DFT results

compound & symmetry & system & method & remark & result & experimental value \\
\hline
Nb$_4$Mo$_3$Pt & Pmmm & - & hybrid DFT (HSE06) & - & volume 16.5 Å³/atom & - \\
CsCu$_2$BiCl$_6$ & R$\bar{3}$ & at 1.5 GPa & DFT (PBEsol) & without LO-TO splitting & highest zone-center phonon 288 cm-1 & - \\
MnWPt$_{10}$ & C2/m & - & DFT (r2SCAN) & not the ground state & density 19.93 g/cm³; mean distance to the nearest neighbour 2.720 Å; lattice constant a 7.833 Å; lattice constant b 7.931 Å; lattice constant c 6.189 Å; β of the conventional cell 108.4 ° & - \\
ZrAuGe$_2$ & P4/nmm & - & OFR2 & - & volume 17.8 Å³/atom & - \\
YCo$_3$B$_2$ & P6/mmm & at 10 GPa & DFT (r2SCAN) & - & volume 10.2 Å³/atom & YCo3B2 (P6/mmm) at ambient pressure: volume = 11.11 Å³/atom (diffraction) \\
Ga$_3$In$_2$As$_4$Sb & Cm & - & DFT (r2SCAN) & - & volume 26.1 Å³/atom & - \\
CdCN$_2$ & I$\bar{4}$2d & +1.5% biaxial strain in the (100) plane & DFT (PBEsol) & - & calculated band gap 2.50 eV & - \\
LiAl$_2$S$_3$I & Cm & - & hybrid DFT (HSE06) & - & calculated smallest direct gap 3.164 eV & - \\
NbTi$_3$C$_4$ & Pmmm & - & MACE-MPA-0 (machine-learned potential) & - & lowest optical phonon at the zone centre (negative if imaginary) 188.2 cm⁻¹ & - \\
Hg$_2$Zn$_3$S$_2$Te$_3$ & R3m & +1.5% shear strain between [1-100] and [11-20] & Stillinger-Weber (force field) & - & lowest optical phonon at the zone centre (negative if imaginary) 28.60 cm⁻¹ & - \\
NbPt$_2$ & I4/mmm & - & HSEsol & - & lowest optical phonon at the zone centre (negative if imaginary) 119.1 cm⁻¹ & - \\
MgZnO2 & R3m & +3.6% biaxial strain in the (10-10) plane, other dimensions held & DFT (PBEsol) & - & energy relative to the unstrained cell 24.84 meV/atom; mean in-plane stress, positive in tension 9.430 GPa & - \\
Sc3CoPd2Ag3Zn3 & Imm2 & - & hybrid DFT (HSE06) & - & magnetic moment 0.11 μB/atom & - \\
Sc$_2$AlC MAX phase & - & - & MACE-MPA-0 (machine-learned potential) & - & volume 17.4 Å³/atom & - \\
B2 NiAl & Pm-3m & - & DFT (LDA) & - & volume 11.4 Å³/atom & volume = 11.96 Å³/atom (diffraction) \\
ZrNi$_6$Si$_4$ & P$\bar{6}$m2 & - & DFT (PBEsol) & - & elastic constant C44 102.1 GPa; Poisson's ratio (Hill average) 0.315; longitudinal speed of sound in a polycrystal 6.770 km/s; transverse speed of sound in a polycrystal 3.518 km/s; elastic Debye temperature 512.7 K & - \\
Mo$_3$N$_2$ & R$\bar{3}$c & - & r2SCAN+D3(BJ) & - & volume 11.2 Å³/atom & - \\
ZrSe$_2$ & R$\bar{3}$m & - & vdW-DF-cx & - & volume 26.2 Å³/atom & - \\
Mg$_2$SnSiN$_4$ & I$\bar{4}$2m & at 10 GPa & PET-OMAD-S (machine-learned potential) & - & volume 11.5 Å³/atom & - \\
Ba2HgO2Br2 & C2/m & -1.2% uniaxial strain along [001] & r2SCAN+D4 & - & energy relative to the unstrained cell 0.512 meV/atom; uniaxial stress, positive in tension -0.525 GPa & - \\
Mn2CdZnO4 & I-42m & - & DFT (PBEsol) & not the ground state; without LO-TO splitting & highest zone-center phonon 484 cm-1 & - \\
Zn$_5$Se$_2$Te$_3$ & R3m & - & PET-OMAD-S+D3(BJ) (machine-learned potential) & - & bulk modulus 59 GPa & - \\
BeMg$_3$TeS$_3$ & R3m & - & DFT (PBEsol) & - & elastic constant C13 41.05 GPa; elastic constant C33 97.36 GPa; elastic constant C44 17.95 GPa; Poisson's ratio (Hill average) 0.336; longitudinal speed of sound in a polycrystal 5.507 km/s; transverse speed of sound in a polycrystal 2.737 km/s & - \\
Ba$_4$SiP & P4/mmm & - & r2SCAN+SOC & - & formation energy -0.73 eV/atom & - \\
Ta3Nb4 & I4/mmm & -2.4% biaxial strain in the (001) plane, other dimensions held & DFT (PBEsol) & - & lowest optical phonon at the zone centre (negative if imaginary) 41.21 cm⁻¹ & - \\
Co$_2$Pt$_8$ZnCd & I4/mmm & - & DFT (PBEsol) & without LO-TO splitting & highest zone-center phonon 250 cm-1 & - \\
Mg$_4$PbSiO$_8$ & P3m1 & - & RS-DDH & - & calculated smallest direct gap 4.771 eV & - \\
SrGaAlS$_4$ & P4/nbm & - & DFT (PBEsol) & - & calculated band gap 2.45 eV & - \\
PbInFeF6 & P3m1 & - & SevenNet-0 (machine-learned potential) & - & volume 16.7 Å³/atom & - \\
RhPtNi2Ge2 & P4mm & - & PET-OMat-S (machine-learned potential) & - & elastic constant C44 55.98 GPa; Poisson's ratio (Hill average) 0.358; longitudinal speed of sound in a polycrystal 4.822 km/s; transverse speed of sound in a polycrystal 2.267 km/s; elastic Debye temperature 318.3 K & - \\
BeInAlSe3S & P1 & - & hybrid DFT (HSE06) & - & calculated band gap 2.67 eV & - \\
Mo$_3$S$_5$Se & R3 & on the lattice of Zr3S5Se & hybrid DFT (HSE06) & - & calculated smallest direct gap 1.296 eV & - \\